Calculated properties

## barium indium tantalate [P4/mmm, tetragonal], -1.5% (110) biaxial strain
PBEsol results
volume: 14.0 Å³ per atom

## ordered Mg0.5Zn0.5O [P3m1, trigonal], -1% strain applied along the [1-100] axis
RPBE results
volume: 12.6 Å³ per atom

## polar orthorhombic hafnium oxide [Pca2_1, orthorhombic], +1.6% (010) biaxial strain
WC results
volume: 11.2 Å³ per atom
observed: unstrained HfO2 (P21/c): volume = 11.53 Å³/atom (diffraction)

## Ga2ScB3As6 [P3m1, trigonal]
LDA results
volume: 16.2 Å³ per atom